Q: What does HSE06 hybrid DFT give for BiTl<sub>2</sub>IBr<sub>4</sub> [Pnma]?
A: The computed lowest direct bandgap is 2.65 eV.

Q: What does r2SCAN meta-GGA give for HfOF<sub>2</sub> [P4/mmm]?
A: The computed lowest direct bandgap is 4.28 eV.

Task: estimate the HSE06 hybrid DFT result for AlInSiO<sub>4</sub> [P6<sub>3</sub>].
Answer: computed lowest direct bandgap 4.43 eV

Task: estimate the DFT (PBEsol) result for BaPbF6 [R-3].
Answer: computed lowest direct bandgap 3.34 eV

Q: What does HSE06 hybrid DFT give for Na<sub>5</sub>KH<sub>4</sub>F<sub>2</sub> [C2/m]?
A: The computed lowest direct bandgap is 5.06 eV.

Task: estimate the HSE06 hybrid DFT result for RhK<sub>3</sub>H<sub>4</sub>F<sub>10</sub> [P-1].
Answer: computed lowest direct bandgap 4.46 eV

Task: estimate the HSE06 hybrid DFT result for GeAs2 [Pnma].
Answer: computed lowest direct bandgap 0.86 eV
When GeAs2 (Pbam) is measured, the band gap is 1.06 eV.

Task: estimate the HSE06 hybrid DFT result for GaKF<sub>3</sub> [P-31m].
Answer: computed lowest direct bandgap 6.37 eV